DFT results

formula; space group; case; method; remark; result; expt.
LaMnPb; P4/nmm; -; PBEsol; "not the ground state; without LO-TO splitting"; maximum zone-center phonon frequency (no LO-TO splitting) 158 cm⁻¹; -
GaAl5Sb5As; Cm; -; HSE06; -; "calculated E_g (direct) 1.500 eV; hole effective mass (harmonic mean over directions) 0.185 mₑ"; -
Pt1 S2 Se2 Sn1; C2/m; -; rVV10; -; average volume per atom 23.8 Å³/atom; -
Ca1 Ge1 O6 Se1; P312; -; LDA; -; "mean electronic dielectric constant ε_∞ 3.627; long-wavelength refractive index n_∞ averaged over polarisation directions 1.904; double refraction (n_e − n_o) -0.180; lowest Γ-point phonon frequency excluding acoustic modes (imaginary reported as negative) 189.0 cm⁻¹"; -
NaAcSbH; P-6m2; +2% uniaxial strain along [0001]; TASK; -; calculated band gap E_g 1.87 eV; -
O3 Pd1 Se1; P21/m; biaxially strained by -1.6% in the (001) plane; r²SCAN+rVV10; -; "elastic strain energy 0.995 meV/atom; mean in-plane stress (negative in compression) -0.640 GPa"; -
H1 I2 Nd1; P63/mmc; sheared by +0.75% between the [11-20] and [0001] axes; MS-PBEl; -; net magnetization 0.75 μB/atom; -
NbNi2; P6/mmm; on the lattice of MoNi2; LAK; -; net magnetization 0.00 μB/atom; -
VIrRh; P63/mmc; -; SevenNet-0 (machine-learned potential); -; E_form -0.37 eV atom⁻¹; -
F1 S1 Sc1; P4/nmm; -; HSE06; -; "lattice parameter a 3.535 Å; lattice constant c 6.566 Å; density 3.886 g cm⁻³; mean nearest-neighbour distance 2.423 Å; average bond length from Sc to its 4 closest atoms 2.306 Å"; -
wurtzite-derived Mg2PN3; -; biaxially strained by +1% in the (100) plane; r2SCAN; -; "lowest Γ-point phonon frequency excluding acoustic modes (imaginary reported as negative) 235.5 cm⁻¹; mean electronic dielectric constant ε_∞ 3.985; long-wavelength refractive index n_∞ averaged over polarisation directions 1.996"; -
In1 Pd1 Sn1; Cmmm; -; PBEsol; -; bulk modulus B_0 80 GPa; -
CaSc3; P-6m2; -; PBEsol; without LO-TO splitting; maximum zone-center phonon frequency (no LO-TO splitting) 234 cm⁻¹; -
O3 Ti1 Zn1; Cmc21; -; AM05; -; calculated E_g (direct) 2.474 eV; O3 Ti1 Zn1 (R-3): band gap 3.06 eV
I2 K1 Tl1; R3m; under uniaxial strain of +4.5% in the [11-20] direction, other dimensions fixed; WC; without LO-TO splitting; maximum zone-center phonon frequency (no LO-TO splitting) 104 cm⁻¹; -
Hf2 S1; P63/mmc; -; LDA; -; average volume per atom 18.4 Å³/atom; -
Be5STe4; Imm2; -; HSE06; -; calculated band gap E_g 2.32 eV; -
BeGaAlSe4; I-4; -0.8% biaxial strain in the (001) plane; PBEsol; -; "elastic strain energy 0.680 meV/atom; mean in-plane stress (negative in compression) -0.629 GPa"; -
Pb2SnS3; P21/m; -; HSE06; -; calculated band gap E_g 0.24 eV; -
ordered Mg0.4Zn0.6S0.2Te0.8; R3m; -; PBEsol; without LO-TO splitting; maximum zone-center phonon frequency (no LO-TO splitting) 313 cm⁻¹; -
Pt3Pd6TlCd2; C2/m; -; r²SCAN+rVV10+SOC; doubtful: it includes the strain energy of another functional's geometry; E_form -0.23 eV atom⁻¹; -
Al6 Ta1 Ti4 W1; C2/m; -; r2SCAN; -; lowest Γ-point phonon frequency excluding acoustic modes (imaginary reported as negative) 55.44 cm⁻¹; -
Cr4Zn; I4/m; -; r2SCAN; -; "density 7.729 g cm⁻³; mean nearest-neighbour distance 2.430 Å; lattice parameter a 6.401 Å; lattice constant c 2.867 Å; mean bond length between the Zn site and its 14 nearest neighbours 2.664 Å"; -
Bi2 Se3; P21/m; -; PBEsol; -; "G_H 11.66 GPa; polycrystalline Young's modulus (Hill) 30.45 GPa; ν_H 0.306; longitudinal wave velocity of the polycrystalline aggregate 2.418 km s⁻¹; polycrystalline shear wave velocity 1.280 km s⁻¹"; Bi2 Se3 (R-3m): Young's modulus 110.2 GPa (Se-deficient, Bi-rich, c-axis-oriented film on InP(111), nanoindentation)
In1 Ti3; I4/mmm; -; LDA; -; "near-Fermi-level density of states (DOS, window half-width ≈ 0.2 eV) 1.001 states/eV per atom; average Fermi velocity 2.342 10⁵ m/s"; -
Ag3 P1 S4; Pmn21; -; OFR2; -; average volume per atom 20.7 Å³/atom; volume 21.32 Å³/atom (diffraction)
Ca2 I2 Te1; R-3m; using the Sr2TeI2 cell parameters; AK13; -; calculated band gap E_g 4.01 eV; -
Ga2 Mg1 S4; P-42m; -; PBEsol+D3(BJ)-ATM; -; E_form -1.00 eV atom⁻¹; -
In1 O8 Sc3 Sr2; Cm; biaxially strained by +1.5% in the (100) plane; HSE06; -; lowest Γ-point phonon frequency excluding acoustic modes (imaginary reported as negative) 79.20 cm⁻¹; -
Hf2 S2 Se4 Zr1; P3m1; -; HSE06+D3(BJ); -; average electron effective mass 0.54 mₑ; -
B2 Ga1 P3; P3m1; biaxially strained by -1.6% in the (0001) plane; r2SCAN; -; "lattice parameter a 3.357 Å; lattice constant c 8.562 Å; density 3.663 g cm⁻³; mean nearest-neighbour distance 2.016 Å; minimum distance from Ga to its nearest neighbors 2.206 Å; longest center-to-vertex distance in the Ga coordination polyhedron 2.329 Å"; -
Cl1 K1 O2; Cmcm; -; r²SCAN+D4; -; average volume per atom 17.5 Å³/atom; volume 18.07 Å³/atom (293 K, diffraction)